First-principles data

CoRuBe2 (Fm-3m) by r²SCAN -> highest magnetic moment on any atom 1.51 μ_B, μ_0M_s 0.00 T, absolute spin polarisation at the Fermi level 0.0 %, E(lowest non-FM order) − E(FM) -14 meV per magnetic atom
Be2TcN3 (Cm) by r²SCAN -> highest magnetic moment on any atom 0.45 μ_B, μ_0M_s 0.00 T, absolute spin polarisation at the Fermi level 0.0 %, E(lowest non-FM order) − E(FM) -136 meV per magnetic atom
BaSrRu₂O₆ (#194) by r²SCAN -> highest magnetic moment on any atom 0.87 μ_B, μ_0M_s 0.00 T, absolute spin polarisation at the Fermi level 0.0 %, E(lowest non-FM order) − E(FM) -34 meV per magnetic atom
double perovskite Ba₂NiWO₆ by PBE -> highest magnetic moment on any atom 1.56 μ_B, μ_0M_s 0.00 T, E(lowest non-FM order) − E(FM) -45 meV per magnetic atom [experimental value: ordered moment = 2.3 μB (perovskite, for Ni, neutron diffraction)]
NiFeVO₄ (#74) by HSE06 -> highest magnetic moment on any atom 3.78 μ_B, μ_0M_s 0.16 T [experimental value: NiFeVO4 (spinel, Fd-3m): saturation moment per atom = 0.1 μB]
PbFe₂O₄·H₂O (#8) by r2SCAN+rVV10 -> highest magnetic moment on any atom 3.48 μ_B, μ_0M_s 0.00 T, E(lowest non-FM order) − E(FM) -429.5 meV per magnetic atom
Mn2IrPt (P4/mmm) by r²SCAN -> highest magnetic moment on any atom 3.77 μ_B, E(lowest non-FM order) − E(FM) -153.9 meV per magnetic atom
Ti(HF₂)F₂ (#12) by r²SCAN -> highest magnetic moment on any atom 0.72 μ_B, μ_0M_s 0.15 T, E(lowest non-FM order) − E(FM) 0.0 meV per magnetic atom
LiSr2NiO6 (Fm-3m) by r²SCAN -> highest magnetic moment on any atom 0.44 μ_B, μ_0M_s 0.31 T, absolute spin polarisation at the Fermi level 100 %, E(lowest non-FM order) − E(FM) 6.6 meV per magnetic atom
Rh₂CoSn (#225) by r²SCAN -> highest magnetic moment on any atom 2.14 μ_B, μ_0M_s 0.57 T, absolute spin polarisation at the Fermi level 31 %, E(lowest non-FM order) − E(FM) 83 meV per magnetic atom [experimental value: Rh2CoSn (I4/mmm): saturation moment per atom = 0.61 μB]
cupromolybdite (Cu₃Mo₂O₉) by r²SCAN -> highest magnetic moment on any atom 0.67 μ_B, μ_0M_s 0.00 T, E(lowest non-FM order) − E(FM) -13 meV per magnetic atom [experimental value: ordered moment = 0.74 μB (for Cu, the largest of the copper sites' moments, at 1.6 K, by neutron diffraction, on a powder)]
CmTeCl (P4/nmm) by r2SCAN+rVV10 -> highest magnetic moment on any atom 6.80 μ_B, μ_0M_s 1.03 T, E(lowest non-FM order) − E(FM) 1 meV per magnetic atom